At the r2SCAN level, wurtzite zinc monosulfide (sheared by +1.5% between the [0001] and [1-100] axes) shows a mean distance to the nearest neighbour of 2.332 Å, a shortest distance from S to its first shell of neighbours of 2.331 Å and a longest distance from S to its first shell of neighbours of 2.337 Å.

According to HSE03, chalcopyrite AISe has a theoretical smallest direct gap of 0.794 eV. Measurements on it find a band gap of 1.22 eV (chalcopyrite, 13 K, optical absorption).

At the OFR2 level, BaHf2As2 in I4/mmm shows a density of states within about 0.2 eV of the Fermi level of 0.724 states/eV per atom.

At the PBEsol level, PtSeO4 in #82 (remark: doubtful) shows a static dielectric constant of 9.0.

At the PBEsol level, Sr3ZnAl3Si2 (strontium zinc aluminum silicide) in #189 shows a bulk modulus of 55 GPa.

At the r2SCAN level, copper indium oxide in #33 (remark: without LO-TO splitting) shows a highest zone-center phonon of 627 cm-1. As measured, CuInO2 (3-layer polytype, R-3m) has a highest zone-centre phonon of 678 cm⁻¹ (powder, Raman).

At the PET-OMat-S (machine-learned potential) level, ZrSiC2 in #186 shows a formation energy of -0.01 eV/atom.

At the PBEsol level, the Mg-Zn-Al compound Mg2Zn3Al in #166 shows a bulk modulus of 68 GPa.